Crystal & Space group & Case & experimental value & Method & Remark & Result \\
\hline
cubic PtBi2 & - & - & - & DFT (PBEsol) & - & compression modulus 95 GPa \\
GaN & - & -0.75% biaxial strain parallel to (0001) & - & DFT (PBEsol) & - & strain energy per atom 1.814 meV per atom; average in-plane stress (tensile positive) -3.309 GPa \\
rhombohedral Al4C3 & R-3m & uniaxial strain ∥ [0001]: +1.6% & - & DFT-LDA & - & strain energy per atom 3.203 meV per atom; stress along the uniaxial loading direction (positive for tension) 5.704 GPa \\
fluorite-type LaH2 & Fm-3m & - & a = 5.663 Å (fluorite), density = 5.14 g/cm³ (fcc) & DFT (PBEsol) & - & unit-cell parameter a 5.595 Å; D_calc 5.344 g/cm3; mean nearest-neighbor separation 2.423 Å; shortest bond length from La to its first coordination sphere 2.423 Å; d_max from La to its first coordination shell 2.423 Å \\
B2 CoAl & Pm-3m & - & - & DFT (PBEsol) & - & electronic density of states near the Fermi level (within about 0.2 eV) 0.420 states/eV per atom; average v_F 3.211 10⁵ m/s; Drude plasma energy ħω_p averaged over directions 4.033 eV; orientationally averaged ρλ figure of merit 16.98 10⁻¹⁶ Ω m² \\
LaSe & Fm-3m & fixed LaS cell & - & DFT (PBE) & - & elastic stiffness constant C44 12.99 GPa; ν_H 0.344 \\
IrO2 & P42/mnm & +2.4% biaxial strain in the (001) plane & - & DFT (PBEsol) & - & electronic density of states near the Fermi level (within about 0.2 eV) 0.505 states/eV per atom; Drude plasma energy ħω_p averaged over directions 3.823 eV; Drude plasma frequency for light polarized in the basal plane 4.165 eV; Drude plasma energy ħω_p along the c axis 3.028 eV; orientationally averaged ρλ figure of merit 12.10 10⁻¹⁶ Ω m²; ρ_0λ within the basal plane 10.64 10⁻¹⁶ Ω m² \\
rocksalt MgS & Fm-3m & uniaxial strain ∥ [001]: +1% & unstrained MgS (Fm-3m): volume = 17.61 Å³/atom (diffraction) & revPBE+D3(BJ) & - & atomic volume 17 Å^3/atom \\
rocksalt ZnO & - & - & a = 4.275 Å (rocksalt, high-pressure phase, zero-pressure cell, X-ray diffraction), density = 6.91 g/cm³ (rock salt) & DFT (PBEsol) & - & unit-cell parameter a 4.274 Å; D_calc 6.923 g/cm3; mean nearest-neighbor separation 2.137 Å; shortest bond length from O to its first coordination sphere 2.137 Å; d_max from O to its first coordination shell 2.137 Å \\
BeZnS2 & P3m1 & - & - & DFT (PBEsol) & - & electron effective mass 0.46 m0 \\
antifluorite Na2Te & - & under 4 GPa pressure & - & GW (G0W0@LDA) & - & calculated smallest direct gap 3.832 eV \\
CaGe2 & I4/mmm & - & - & PBE+D3(BJ) & - & atomic volume 24 Å^3/atom \\
B3 BeTe & - & +2% strain along [111], no Poisson relaxation & - & DFT (PBEsol) & - & mean nearest-neighbor separation 2.439 Å; shortest bond length from Te to its first coordination sphere 2.439 Å; d_max from Te to its first coordination shell 2.462 Å \\
wurtzite AlN & P63mc & at 5 GPa & AlN (wurtzite, P63mc) at ambient pressure: band gap = 6.3 eV (298 K) & rSCAN & - & calculated smallest direct gap 5.104 eV \\
hexagonal ReB2 & P6_3/mmc & uniaxial strain ∥ [0001]: +0.5% & - & DFT (PBEsol) & - & ρ_ph(300 K) in the ab plane 12.30 uOhm cm; c-axis electron-phonon resistivity at 300 K 2.895 uOhm cm; λ_e-ph 0.223; electron mean free path at 300 K 17.74 nm \\
ScInYN3 & P3m1 & - & - & PW91 & doubtful & orientationally averaged effective hole mass (harmonic average) 0.556 m0 \\